DFT results

Calculations on La substituting for Ca in CaPdCuZn (R3m) (1 in 8) with WC (remark: doubtful: it includes the strain energy of another functional's geometry) yield a substitution energy of -0.37 eV.

Calculations on a neutral native fluorine interstitial (F$_\text{i}$) in monoclinic Cs$_2$OsO$_2$F$_4$ (C2/m) (36-atom cell) with DFT-r2SCAN yield a largest shift of a host atom of 2.697 Å.

With DFT-r2SCAN, we obtain for the (010) facet of orthorhombic SrMgZn$_2$F$_8$ (Cmmm) (10.6 Å film) a surface energy of 0.47 J/m2.

Calculations on γ-Si3N4 (Fd-3m) with RPA@r2SCAN yield a formation energy of -1.07 eV/atom. Experimentally, it has a formation enthalpy of -776 kJ/mol (powder, oxide melt drop solution calorimetry).

With HISS, we obtain for the (101) facet of tetragonal Ti$_3$Sb (I4/mcm) (9.3 Å film) (remark: doubtful: it includes the strain energy of another functional's geometry) a surface energy of 1.58 J/m2.

With DFT-PBEsol, we obtain for a (110)-oriented film of NiFe (about 10 Å thick ({110} on the underlying cubic axes), with Co for the outermost Fe) a net magnetic moment of 1.55 μB/atom.

Calculations on a (001)-oriented film of rubidium (about 11 Å thick) with DFT-HSE06 yield a calculated band gap of 0.00 eV.

With DFT-HSE06, we obtain for P substituting for Se in CdInAlSe4 (I-4) (1 in 20) a calculated widest gap near the Fermi level of 1.792 eV, a calculated gap between filled and empty levels of 1.792 eV, a net spin moment of the cell of 1 μB and a largest spin moment on one atom of 0.370 μB.

With DFT-r2SCAN, we obtain for V substituting for Ti (8-fold site) in Ti5Si3 (P63/mcm) (1 in 30) a lattice constant a of 7.435 Å, a lattice constant c of 5.093 Å, a mean distance from the doped site to its 8 nearest neighbours of 2.563 Å and a change in volume per atom of -0.621 %.

With DFT-PBEsol, we obtain for the (10-10) surface of Mg2FeGa3 (P63/mmc) (9.0 Å film) a density of states within about 0.2 eV of the Fermi level of 0.523 states/eV per atom, a spin polarisation near the Fermi level of -22.48 % and a largest spin moment on one atom of 1.355 μB.

With DFT-PBEsol, we obtain for tetragonal LiCu$_2$TaSe$_4$ (P$\bar{4}$2m) a formation energy of -0.64 eV/atom.

With DFT-HSE06, we obtain for Pt substituting for Al in hcp Al (P63/mmc) (1 in 36) (remark: doubtful) a density of states within about 0.4 eV of the Fermi level of 0.326 states/eV per atom.

Calculations on the (100) surface of PrCoGe (P4/nmm) (4.1 Å film) with DFT-PBEsol (remark: doubtful: the cells may be in different spin or electronic states, so their differences needn't come from the stated change) yield a spin polarisation near the Fermi level of 94.77 %.

Calculations on the (11$\bar{2}$0) facet of hexagonal LuTeH (P$\bar{6}$m2) (3.9 Å film) with DFT-HSE06 yield an ionization energy of 6.19 eV.

With DFT-r2SCAN, we obtain for La2LuNiAl3Ge2 (Amm2) a density of 6.492 g/cm³, a mean distance to the nearest neighbour of 2.723 Å, a lattice constant a of 4.188 Å, a lattice constant b of 12.92 Å, a lattice constant c of 6.975 Å and a mean distance from Lu to its 11 nearest neighbours of 3.062 Å.

Calculations on monoclinic Mg$_4$Co (C2/c) with MACE-MPA-0 (machine-learned potential) (remark: without LO-TO splitting) yield a highest zone-center phonon frequency of 259 cm-1.

With HISS, we obtain for the (11$\bar{2}$0) facet of wurtsalt ZnZrN$_2$ (P3m1) (4.9 Å film) an electron affinity of 1.74 eV.

Calculations on Ti substituting for Nb (site 2 of 2) in NbIr (Pmma) (1 in 12) with DFT-PBEsol yield a density of states within about 0.4 eV of the Fermi level of 0.860 states/eV per atom.

With MACE-MPA-0 (machine-learned potential), we obtain for a neutral gold vacancy (VAu) (site 2 of 3) in tetragonal Au$_6$Si (P4/mmm) (28-atom cell, Si-rich) a formation energy of 0.34 eV.

With DFT-HSE06, we obtain for Cu substituting for As in CdAs2 (I4122) (1 in 16) (remark: doubtful: it includes the strain energy of another functional's geometry) a substitution energy of 1.67 eV.

With DFT-r2SCAN, we obtain for Au substituting for Zn (site 3 of 5) in CdZn5Se3Te3 (Cm) (1 in 15) a substitution energy of 2.18 eV.

Calculations on a neutral Cl vacancy in TlHgInCl6 (P312) (27-atom cell) with DFT-HSE06 yield a calculated widest gap near the Fermi level of 1.512 eV, a calculated gap between filled and empty levels of 1.346 eV, a net spin moment of the cell of 1 μB and a largest spin moment on one atom of 0.415 μB.

Calculations on the (100) facet of tetragonal ordered Cd$_{0.2}$Zn$_{0.8}$S$_{0.8}$Se$_{0.2}$ (I$\bar{4}$m2) (5.8 Å film) with DFT-HSE06 yield a surface energy of 0.46 J/m2.

Calculations on the (110) surface of MgHgTe2 (I-42d) (11.4 Å film) with DFT (LDA) (remark: doubtful: it includes the strain energy of another functional's geometry) yield a surface energy of 0.33 J/m2.